Within LDA, Zn substituting for Au (next to 4 Au, 4 Mo and 4 Pt) in Mo2Pt3Au3 (P4mm) (8.33% Zn) is found to have a mean density of states in a window of roughly ±0.4 eV centred on E$_F$ of 1.494 states/eV per atom.

Within PBE, the pyrite-type palladium diselenide (100) surface (12.4-Å-thick slab) is found to have an E$_{vac}$ − E$_F$ of 4.82 eV. When PdSe2 (puckered pentagonal layered, Pbca) is measured, the work function is 4.88 eV (film, 20 layers, Kelvin probe force microscopy).

A sheet of rhombohedral CrCl3 (R-3) (2 layers) was studied in LDA, where its E$_{vac}$ − E$_{VBM}$ equals 6.47 eV.

Se at the As position in Ga$_3$AsSb$_2$ (I$\bar{4}$m2, no. 119) (site fraction 1/5) was studied in PBE+D3, where its theoretical E$_{gap}$ (HOMO-LUMO) equals 0.000 eV.

Within PBE, MgZnSnGeN$_4$ (P1, no. 1) is found to have a volume per atom of 13.0 A^3/atom.

Within r²SCAN+D3(BJ), a two-dimensional crystal of 4H-tin(IV) sulfide (3L) is found to have a theoretical smallest direct gap of 1.905 eV. In the lab, bulk SnS2 (P-3m1) shows a smallest direct gap of 2.88 eV (optical measurement).

A sheet of Al5GaSe6 was studied in HSE03 (remark: doubtful), where its E$_{vac}$ − E$_{VBM}$ equals 6.16 eV.

Within rVV10, In$_2$SeS (R3m, no. 160) is found to have a theoretical band gap of 0.43 eV.

The (11-20) surface of GaAlNP (P3m1) (5.3 Å film) was studied in LDA, where its E$_{vac}$ − E$_{VBM}$ equals 5.65 eV.

The (100) surface of HfNi2Si2 (I4/mmm) (3.7 Å film) was studied in PBEsol, where its mean density of states in a window of roughly ±0.2 eV centred on E$_F$ equals 0.620 states/eV per atom.

Ti$_2$NbVO$_8$ (P1, no. 1) was studied in PET-OMat-S (machine-learned potential), where its K$_0$ equals 160 GPa.

Within PBEsol+D3(BJ), a sheet of tetradymite-type Sb2SeTe2 (R-3m) (1 layer) is found to have an electron affinity χ of 4.26 eV.

A (100) thin film of HfWNi$_4$ (~8 Å slab cut parallel to the {001} planes of the tetragonal parent structure) was studied in WC, where its mean density of states in a window of roughly ±0.2 eV centred on E$_F$ equals 0.906 states/eV per atom.

A two-dimensional crystal of ZnSnS$_2$ (R3m, no. 160) (3L) was studied in LDA (remark: doubtful), where its E$_{vac}$ − E$_{VBM}$ equals 5.52 eV.

Within HSE06@PBE, Zn$_3$MoN$_4$ (Pmn2$_1$, no. 31) is found to have a theoretical band gap of 3.60 eV.

A (001) thin film of vanadium disilicide (VSi$_2$) (around 10 angstroms thick, outermost vanadium swapped out for niobium) was studied in LDA, where its mean density of states in a window of roughly ±0.2 eV centred on E$_F$ equals 0.643 states/eV per atom.

Within rev-vdW-DF2, a two-dimensional crystal of boron nitride (BN) (Fmm2, no. 42) (2L) is found to have a theoretical band gap of 4.09 eV. Experimentally, BN (hexagonal monolayer, P63/mmc) has an optical gap of 6.1 eV (monolayer, film, 10 K, deep-UV reflectance).

Within LDA, a two-dimensional crystal of CuSnO$_2$ (P4mm, no. 99) (3L) is found to have an energy of cleavage of 0.25 J/m².

Within r²SCAN+D3(BJ), Hf$_3$S$_5$Se (Cm, no. 8) is found to have a direction-averaged hole mass m$_h$ (harmonic mean) of 0.473 m0.

O3-sodium cobalt oxide (R$\bar{3}$m, no. 166) was studied in HSEsol, where its theoretical maximum gap around the Fermi energy equals 4.019 eV and its theoretical E$_{gap}$ (HOMO-LUMO) equals 4.019 eV.

Within r2SCAN, GeSi3 (R3m) (under +1% of biaxial strain in the (0001) plane ({111} on the underlying cubic axes)) is found to have a theoretical maximum gap around the Fermi energy of 0.701 eV and a theoretical E$_{gap}$ (HOMO-LUMO) of 0.701 eV.

Within TASK, Ba$_3$SrCa$_2$Mo$_2$O$_{12}$ (P$\bar{4}$m2, no. 115) (remark: doubtful: the result may have an error that comes from the set-up or the analysis) is found to have a m$_e$* of 1.05 m0.

the Ti$_4$Al$_2$CN (11$\bar{2}$0) surface (P$\bar{3}$m1, no. 164) (7.6-Å-thick slab) was studied in r2SCAN, where its mean density of states in a window of roughly ±0.2 eV centred on E$_F$ equals 0.671 states/eV per atom.

Within revPBE, a neutral vacancy on the Zn sublattice in zinc sulphide (ZnS) (P4$_2$/mnm, no. 136) (32 atoms/cell) (remark: doubtful: the moment doesn't fit the electron count, so bands are partly filled on this k-mesh) is found to have a net magnetic moment of the simulation cell (spin only) of 1.083 Bohr magnetons and a highest spin magnetic moment among all atomic sites of 0.176 Bohr magnetons.

Within PBE, TiSn2SiO8 (P3m1) (remark: doubtful: it includes the strain energy of another functional's geometry) is found to have an E$_{mix}$ (ref. TiSi$_3$O$_8$ and TiSn$_3$O$_8$, both P3m1) of 8.746 meV per atom.

Within PBEsol, MnCoSn$_2$ (Fm$\bar{3}$m, no. 225) (remark: not the ground state) is found to have a mean density of states in a window of roughly ±0.2 eV centred on E$_F$ of 1.482 states/eV per atom, a mean Fermi speed of 2.156 10⁵ m/s, a spin polarisation near the Fermi level of -55.50 %, an elastic constant C$_{11}$ of 90.94 GPa, an elastic constant C$_{12}$ of 85.08 GPa and an elastic constant C$_{44}$ of -14.17 GPa.

Within vdW-DF-C09, the RuCo$_2$ (0001) surface (P$\bar{3}$m1, no. 164) (6.2-Å-thick slab) is found to have a mean density of states in a window of roughly ±0.2 eV centred on E$_F$ of 1.654 states/eV per atom, a spin polarisation near the Fermi level of -24.58 % and a highest spin magnetic moment among all atomic sites of 1.349 Bohr magnetons.

Within PBE+D3(BJ), Mo$_4$Se$_3$Te$_5$ (Pm, no. 6) is found to have a formation energy per atom of -0.35 eV per atom.

the 4H-elemental silver (0001) surface (P6$_3$/mmc, no. 194) (4.7-Å-thick slab) was studied in LDA, where its mean density of states in a window of roughly ±0.2 eV centred on E$_F$ equals 0.300 states/eV per atom.

Within PBEsol, Ru3Rh (Pm-3m) is found to have a mean density of states in a window of roughly ±0.4 eV centred on E$_F$ of 1.018 states/eV per atom, a Voigt–Reuss–Hill shear modulus of 220.1 GPa, a Young's modulus E in the Hill approximation of 541.5 GPa, a highest Gamma-point phonon wavenumber of the calculated cell of 181.9 cm-1, a Voigt-Reuss-Hill Poisson ratio ν$_{VRH}$ of 0.230 and a longitudinal acoustic velocity (polycrystalline average) of 7.058 km/s.

Neutral H in an interstitial position in magnesia (MgO) (32-atom cell, Mg-rich growth conditions) was studied in PET-OMat-S (machine-learned potential), where its defect formation energy equals 3.75 eV.

the InBAsP (100) surface (Pmn2$_1$, no. 31) (5.5-Å-thick slab) was studied in PBEsol, where its surface energy σ equals 0.76 J/m².